First-principles data

As measured, SrBi2O6 (P-31m) has a volume of 15.77 Å³/atom (diffraction).
Q: What does PBE give for SrBi2O6 (space group P-31m)?
A: The cell volume per atom is 17 A^3/atom.

Q: What does MS2 give for H1 I3 O9 Sr1 (space group P2_1/c, No. 14)?
A: The cell volume per atom is 15 A^3/atom.